Calculated properties

| crystal | symmetry | case | method | remark | result | measured |
|---|---|---|---|---|---|---|
| aluminium nitride | P6̄m2 | - | GGA-PBEsol | doubtful: the gap is so narrow that the bands may be crossed or inverted | computed bandgap 0.1 eV | AlN (hexagonal, P63mc): band gap 6.0 eV |
| CrNbO4 | I-4m2 | -0.5% biaxial strain in the (110) plane | GGA-PBEsol | - | computed bandgap 0.0 eV | unstrained CrNbO4 (alloy, P42/mnm): band gap 2.39 eV (UV-vis diffuse reflectance) |
| ordered In₀.₇₅Ga₀.₂₅Sb | Amm2 | - | GGA-PBE | - | lowest optical-branch frequency at the BZ center (negative for an imaginary mode) -121.4 cm^-1 | - |
| caesium tetrachloromercurate | P2₁ | biaxially strained by +0.8% in the (010) plane | GGA-PBEsol | - | electron effective mass 0.64 m_e | - |
| Si8C7Ge | Pm | -1% biaxial strain in the (100) plane | GGA-PBEsol | - | V/N 11 Å³/atom | - |
| chalcopyrite magnesium silicon diphosphide | I4̄2d | - | GGA-PBEsol | - | theoretical density 2.292 g cm⁻³; mean NN distance 2.322 Å; lattice constant a 5.735 Å; lattice parameter c 10.08 Å; P-site bond length averaged over the 2 nearest neighbours 2.249 Å | density 2.29 g/cm³ (chalcopyrite, from lattice constants), a = 5.72, c = 10.12 Å (chalcopyrite, 298 K) |
| niobia | Pbam | +0.5% uniaxial strain parallel to [010] | CHGNet 0.3.0 (machine-learned potential) | doubtful: it relaxed to a cell whose proportions differ from the given one's by over 8% | strain energy per atom 0.019 meV atom⁻¹; uniaxial stress (+ tensile, − compressive) 0.050 GPa | - |
| Ba2TiNbO6 | P4/mmm | at 5 GPa | GGA-PBEsol | - | lowest optical-branch frequency at the BZ center (negative for an imaginary mode) 104.2 cm^-1 | - |